In$_{4}$PAsSb$_{2}$ (No. 121), neutral Sb monovacancy, 32-atom supercell by PBE0 (remark: doubtful) -> calculated largest eigenvalue gap in the neighborhood of the Fermi level 0.323 eV, calculated E$_{LUMO}$ − E$_{HOMO}$ 0.323 eV, total spin magnetic moment of the cell 1 Bohr magnetons
NbPdGe (P-62m), neutral Pd-on-Ge antisite (next to 6 Nb and 3 Pd), 27-atom cell, from the pure elements by SevenNet-l3i5 (machine-learned potential) -> defect formation enthalpy ΔH$_{f}$ 0.99 eV
La$_{2}$Ni$_{2}$Ga (100) (No. 127), 3.6-Å-thick slab by r2SCAN+rVV10 -> specific surface energy 1.19 J/m²
ordered HfS$_{1.6}$Se$_{0.4}$ (No. 156), P substitutional on S (site 6 of 8), substituted fraction x = 1/24 by HSE06+D3(BJ) -> calculated E$_{LUMO}$ − E$_{HOMO}$ 0.000 eV
Au$_{8}$Ga$_{3}$Sn$_{2}$ (No. 12) by PBEsol -> compression modulus 88 GPa
Nb$_{3}$Mo$_{9}$Al$_{4}$ (No. 115), neutral Mo antisite on the Al site (next to 10 Mo and 2 Nb), 32-atom supercell by AM05 -> electronic density of states near the Fermi level (within about 0.4 eV) 0.546 states/eV per atom
Fe$_{3}$N$_{2}$ (100) (No. 62), 11.4-Å-thick slab by PBEsol (remark: doubtful) -> calculated energy gap 0.00 eV
Zr$_{3}$N$_{4}$ (No. 166) by PET-OMat-S (machine-learned potential) -> V/N 12.4 Å³/atom; vs experimental value: Zr3N4 (I-43d): volume 10.94 Å³/atom (diffraction)
LaNiAl (P21/c), Si substituting for Al, 1 in 8 by r2SCAN -> ΔE$_{sub}$ -0.65 eV
Zr2Ag3 (I4/mmm), Nb substituting for Zr, 1 in 10 by HSE06 -> ΔE$_{sub}$ 0.96 eV
Ni3Bi2Se2 (I213), Te substituting for Se, 1 in 8 by optB88-vdW -> electronic density of states near the Fermi level (within about 0.4 eV) 0.363 states/eV per atom
ScNiAl$_{4}$ (110) (No. 11), 11.4-Å-thick slab by BEEF-vdW -> electronic density of states near the Fermi level (within about 0.2 eV) 0.464 states/eV per atom
Ti$_{6}$CuGa$_{2}$ (No. 189), Mg substitutional on Ti (12-fold site), substituted fraction x = 1/18 by r2SCAN -> ΔE$_{sub}$ 0.41 eV
Mo$_{2}$IrNiGe$_{2}$ (001) (No. 115), 6.3-Å-thick slab by HSE06 -> electronic density of states near the Fermi level (within about 0.2 eV) 0.288 states/eV per atom, spin polarization around the Fermi energy 40.08 %, largest local spin magnetic moment μ$_{spin}$ 1.275 Bohr magnetons
MgZn2-type TiZn$_{2}$, Ga substitutional on Zn (12-fold site), substituted fraction x = 1/24 by PET-OMat-S (machine-learned potential) -> ΔE$_{sub}$ -0.38 eV
CdZnO2 (Cmc21), (010) surface, 12.6 Å film by WC (remark: doubtful: the gap is so narrow that the bands may be crossed or inverted) -> calculated lowest direct band-gap energy E$_{dir}$ 0.078 eV